Compound  Symmetry  Case  lab value  Theory  Remark  Result
SrGaSi  #109  Ba-for-Sr substitution, 1 out of 10  -  DFT (r2SCAN)  -  substitution energy 0.26 eV
Pt8Pd  I4/mmm  -  -  DFT (r2SCAN)  -  formation energy -0.01 eV per atom
NbRhAu  #107  -  -  hybrid DFT (HSE06)  -  density of states within about 0.2 eV of the Fermi level 0.479 states/eV per atom; mean Fermi velocity 4.402 10⁵ m/s
germanium(II) telluride  #19  free-standing 2D crystal, 2 monolayers  GeTe (R3m): electron affinity 4.2 eV (2e+20 carriers per cm³, from Al-Al2O3-GeTe junction, tunnelling)  HLE17  -  electron affinity 4.89 eV
BeCd₄SSe₄  #160  neutral Se vacancy (site 3 of 4), 40-site supercell  -  r²SCAN+rVV10  -  calculated widest gap near the Fermi level 1.312 eV; calculated gap between filled and empty levels 1.312 eV
Ti₂V₂CN₃  #166  (112̄0) slab, 4.4 Å thin film  -  DFT (r2SCAN)  -  density of states within about 0.2 eV of the Fermi level 0.584 states/eV per atom
CrIr₂Rh  #38  neutral Cr vacancy (site 1 of 2), 32-site supercell  -  DFT (r2SCAN)  -  density of states within about 0.4 eV of the Fermi level 0.916 states/eV per atom; spin polarisation near the Fermi level 30.23 %; net spin moment of the cell 8.173 μB; largest spin moment on one atom 2.458 μB
cesium diiodobromide  #62  neutral Br vacancy, 32-site supercell  -  DFT (r2SCAN)  -  largest shift of a host atom 0.564 Å
CsK₅H₄F₂  #12  -  -  hybrid DFT (HSE06)  -  calculated band gap 4.53 eV
GeSSe  #25  free-standing 2D crystal, layer count 1  -  r²SCAN+D3(BJ)  doubtful  electron affinity 3.90 eV
HfMoSb₄  #8  neutral Mo on the Hf site, 48-atom supercell, referenced to the pure elements  -  PET-OMat-S (machine-learned potential)  -  formation energy 1.20 eV
Pb2HgS3  C2/m  -  -  r²SCAN+SOC  doubtful  hole mass (harmonic mean over directions) 0.392 m_e
FeGe2  I4/mcm  -  ordered moment 1 μB (for Fe, 4.2 K, approximate)  WC  -  density of states within about 0.4 eV of the Fermi level 0.554 states/eV per atom; spin polarisation near the Fermi level -30.79 %; largest spin moment on one atom 1.128 μB
WCoGe  #189  (101̄0) slab, 5.2 Å thin film  -  r²SCAN+rVV10  -  work function 4.53 eV
Cr₅B₂P  #69  -  -  MS-PBEl  -  density of states within about 0.4 eV of the Fermi level 0.911 states/eV per atom
AgCd₂TlS₄  #121  Te-for-S substitution, 1 out of 16  -  SevenNet-l3i5+D3(BJ) (machine-learned potential)  -  substitution energy 0.59 eV
InSn5Ge6Si4  P1  far pair  -  r²SCAN+D3(BJ)  -  calculated gap between filled and empty levels 0.000 eV
Sc3ZrO  Cm  -  -  r²SCAN-L  -  density of states within about 0.4 eV of the Fermi level 1.086 states/eV per atom
Ga₄Al₃As₇  #44  S-for-As substitution (site 4 of 7), 1 out of 14  -  DFT (r2SCAN)  -  lattice constant a 4.042 Å; lattice constant b 4.018 Å; lattice constant c 39.39 Å; mean distance from the doped site to its 4 nearest neighbours 2.458 Å; change in volume per atom 0.166 %
Zr₂Pt₂AlBi  #122  (110) slab, 11.2 Å thin film  -  r²SCAN+SOC  doubtful: it includes the strain energy of another functional's geometry  surface energy 1.73 J/m²
KNa₂NiO₂  #139  -  -  hybrid DFT (HSE06)  -  largest spin moment on one atom 0.924 μB
CuMoO4-III  P-1  -  volume 11.13 Å³/atom (diffraction)  hybrid DFT (HSE06)  not the ground state  volume 11.5 Å³ per atom
VMnGaC  #164  neutral N in an interstitial position, 32-atom supercell, referenced to the pure elements  -  hybrid DFT (HSE06)  doubtful: it includes the strain energy of another functional's geometry  formation energy 1.98 eV
HfNbWC₃  #156  -  -  DFT (r2SCAN)  -  formation energy -0.58 eV per atom
La₂Ni₃Si₂  -  (001) thin film, slab thickness of about 12 Å, indexed in the ordered cell, Ni atoms nearest the surface replaced with Pt  -  DFT-PBEsol  -  mean distance to the nearest neighbour 2.522 Å; height between the outermost atoms 10.86 Å; distance from a replaced site to the nearest atom of the rest of the film 2.355 Å
Pt₂Au  #164  (0001) slab, 20.9 Å thin film  -  hybrid DFT (HSE06)  -  work function 5.90 eV
V₂MoO₆  #136  (100) slab, 9.3 Å thin film  -  WC  -  work function 5.54 eV
Pt₅NiGe₄  #38  -  -  DFT (r2SCAN)  -  volume 15.7 Å³ per atom
β-gadolinium molybdate  #113  Cl-for-O substitution (site 3 of 4), 1 out of 24  -  DFT-PBEsol  -  substitution energy 2.77 eV
Y₃Ge₅  #190  Lu-for-Y substitution, 1 out of 12  -  optB88-vdW  -  density of states within about 0.4 eV of the Fermi level 0.315 states/eV per atom
Cs3IrO4  I4/mmm  S substituting for O, 1 in 16  -  DFT-PBEsol  -  substitution energy 1.85 eV
La₂Au₃CuAl₄  #115  -  -  GAM  -  density of states within about 0.4 eV of the Fermi level 0.627 states/eV per atom